formula & space group & case & expt. & theory & remark & magnetization M [μ_B/atom] \\
\hline
Sr2NiO3Cl & P4/nmm & (100) surface, 9.5 Å film & - & DFT (PBEsol) & - & 0.1 \\
Ir2Y5LaO14 & C2/m & - & - & hybrid DFT (HSE06) & - & 0.2 \\
Bi2MnMgS4Cl2 & C2/m & (010) facet, 5.7 Å film & - & r²SCAN+rVV10 & not the ground state & 0.5 \\
diiron carbide (Fe2C) & Pbcm & (010) facet, 4.9 Å film & - & hybrid DFT (HSE06) & - & 1.6 \\
FrCrSe2 & R-3m & (11-20) surface, 5.8 Å film & - & DFT (PBEsol) & - & 0.8 \\
VNbSb4 & Cm & (010) facet, 3.6 Å film & - & vdW-DF2 & - & 0.2 \\
ErHCl & R-3m & two-dimensional (2D) nanosheet, 2 layers & - & r²SCAN+D3(BJ) & - & 0.9 \\
samarium oxysulfide (Sm2O2S) & P-3m1 & (10-11) facet, 8.9 Å film & - & DFT (PBEsol) & - & 2.0 \\
CaFeNiAs2 & I-4m2 & - & CaFeNiAs2 (alloy, I4/mmm): saturation moment per atom 0.04 μB (1.8 K, SQUID magnetization isotherm) & OFR2 & not the ground state & 0.4 \\
WV6O12 & R-3 & (10-11) facet, 11.2 Å film & - & hybrid DFT (HSE06) & - & 0.6 \\
beta-plutonium sesquioxide & - & (0001) facet, 11.7 Å film & - & DFT (r2SCAN) & - & 2.0 \\
Ni3Cs2S4 & Fmmm & (110) facet, 7.6 Å film & - & HISS & - & 0.1 \\
NiFe2As & I4/mmm & (100) facet, 3.5 Å film & - & DFT (PBEsol) & - & 1.5 \\
D022 VPt3 & I4/mmm & - & saturation moment per atom 0.025 μB (4.2 K, high-field magnetization to 150 kOe) & vdW-DF-cx & - & 0.1 \\
In6Co4Ca & I-42m & (001) facet, 4.8 Å film & - & DFT (PBEsol) & - & 0.4 \\
terbium niobate (TbNbO4) & C2/c & - & - & DFT (PBEsol) & - & 1.0 \\
AuUCsTe3 & Cmcm & (110) facet, 4.2 Å film & - & DFT (LDA) & - & 0.3 \\
UPS & P4/nmm & - & saturation moment per atom 0.3433 μB (single crystal, 20 K, vibrating-sample magnetometry) & hybrid DFT (HSE06) & - & 0.7 \\
RuCo4Ni3 & Pmm2 & (110) surface, 8.1 Å film & - & DFT (PBEsol) & - & 1.0 \\
MoPO4F & C2/c & - & - & WC & - & 0.3 \\
Mn3P & - & (001) film, about 9 Å thick, with V for the outermost Mn & - & DFT (PBEsol) & doubtful & 0.5 \\
Pt3RhIr3Fe2 & Cm & - & - & hybrid DFT (HSE06) & not the ground state & 1.0 \\
Ni4MnSi4Ge2 & C2 & - & - & hybrid DFT (HSE06) & - & 0.4 \\
Co2Fe5 & R-3m & (0001) facet, 11.3 Å film & - & vdW-DF2 & - & 2.3 \\
Ir8FeMnTa6 & Immm & - & - & OFR2 & - & 0.2 \\
PuGe3 & Pm-3m & (111) facet, 9.7 Å film & - & DFT (r2SCAN) & not the ground state & 1.3 \\
CoIr & R-3m & (10-11) facet, 4.5 Å film & - & HSE12 & doubtful: the cells may be in different spin or electronic states, so their differences needn't come from the stated change & 1.5 \\
CoVAs & - & thin (110)-oriented layer, about 8 Å thick (on the ordered crystal's own axes), with Fe for the outermost Co & - & DFT (r2SCAN) & doubtful & 0.2 \\
MnY2Se4 & Fd-3m & - & - & hybrid DFT (HSE06) & - & 0.7 \\
SnVS4 & P2/c & two-dimensional (2D) nanosheet, 2 layers & - & HISS & - & 0.2 \\
VAlO3 & P21/m & - & - & SCAN+rVV10 & not the ground state & 0.4 \\
Mn2Hf & P6_3/mmc & - & - & OFR2 & doubtful & 0.5 \\